At the vdW-DF level, LaGaO3 (space group I4/mcm) shows a volume of 12.6 Å³ per atom. When LaGaO3 (Pnma) is measured, the volume is 11.78 Å³/atom (diffraction).
At the DFT-PBEsol level, Cs2PdBr4 (space group P4/mmm) shows a volume of 40.8 Å³ per atom.
At the rigid-ion Morse (force field) level, ZrTiO4 (space group Cmmm) (+3% uniaxial strain along [001]) shows a volume of 11.8 Å³ per atom.
According to PET-OMat-S (machine-learned potential), monoclinic NiFe intermetallic (space group C2/m) has a volume of 11.3 Å³ per atom. In the lab, NiFe (P4/mmm) shows a volume of 11.49 Å³/atom (diffraction).
According to DFT-PBEsol, monoclinic YInB2N4 (space group P2/m) has a volume of 13.1 Å³ per atom.
At the DFT-PBEsol level, spinel Co2SiO4 (ferromagnetic order) shows a volume of 9.4 Å³ per atom. In experiments on Co2SiO4 (Pnma), the volume is 10.51 Å³/atom (2 K, diffraction).
According to rVV10, trigonal HfSnS2Se2 (space group P3m1) ([11-20] axis strained uniaxially by -0.75%) has a volume of 25.0 Å³ per atom.
At the PET-OMAD-S+D3(BJ) (machine-learned potential) level, tetragonal yttrium scandium aluminum nitride YSc2AlN4 (space group I4/mmm) shows a volume of 11.1 Å³ per atom.
At the PBE+U level, monoclinic chromium manganese iron oxide CrMnFe2O6 (space group P2_1/m) shows a volume of 10.2 Å³ per atom.
At the DFT-PBE level, rhombohedral Na2CdSe2O6 (space group R-3m) shows a volume of 15.5 Å³ per atom.
At the PET-MAD-S 1.6+D3(BJ) (machine-learned potential) level, tetragonal tungsten selenide WSe3 (space group P4/ncc) (remark: doubtful: it relaxed to a cell whose proportions differ from the given one's by over 8%) shows a volume of 27.2 Å³ per atom.
At the CHGNet 0.3.0+D3(BJ) (machine-learned potential) level, HfSn3Te8 (space group P-3m1) shows a volume of 30.1 Å³ per atom.
At the rigid-ion Morse (force field) level, cubic BaTiO3 (space group Pm-3m) (+2% biaxial strain in the (001) plane) shows a volume of 13.1 Å³ per atom. In the lab, unstrained BaTiO3 (Pm-3m) shows a volume of 13.61 Å³/atom (diffraction).
According to DFT-PBE, trigonal ordered Mg0.5Zn0.5Te (space group P3m1) has a volume of 32.0 Å³ per atom.
At the rev-vdW-DF2 level, Ge2OF2 (space group C2/m) (-1.5% biaxial strain in the (001) plane) shows a volume of 15.9 Å³ per atom.
According to PBE+U, trigonal sodium vanadium oxide Na5V2O6 (space group P-31m) has a volume of 13.2 Å³ per atom.
According to GFN1-xTB (tight binding), trigonal B2NAs (space group P-3m1) (remark: doubtful: it relaxed to a cell whose proportions differ from the given one's by over 8%) has a volume of 10.6 Å³ per atom.
According to PET-OMat-S (machine-learned potential), tetragonal tantalum molybdenum carbide TaMoC2 (space group P4/mmm) has a volume of 10.8 Å³ per atom.
At the PET-OMAD-S (machine-learned potential) level, tetragonal Nb6PtPd intermetallic (space group P4/mmm) shows a volume of 16.8 Å³ per atom.
At the DFT (r2SCAN) level, tetragonal NbGa3 intermetallic (space group I4/mmm) shows a volume of 15.7 Å³ per atom. As measured, NbGa3 (I4/mmm) has a volume of 15.69 Å³/atom (diffraction).
According to optB88-vdW, cubic KCdF3 (space group Pm-3m) has a volume of 17.3 Å³ per atom. Experimentally, KCdF3 (Pnma) has a volume of 16.13 Å³/atom (diffraction).
At the PET-MAD-S 1.6 (machine-learned potential) level, Ta5Ge3 (space group I4/mcm) shows a volume of 16.5 Å³ per atom.
According to DFT (r2SCAN), tetragonal Cs2CuPBr6 (space group P4/mmm) has a volume of 30.0 Å³ per atom.
According to PET-OMat-S (machine-learned potential), cubic cadmium selenide CdSe (space group Fm-3m) has a volume of 23.7 Å³ per atom. In the lab, CdSe (P63mc) shows a volume of 28.05 Å³/atom (diffraction).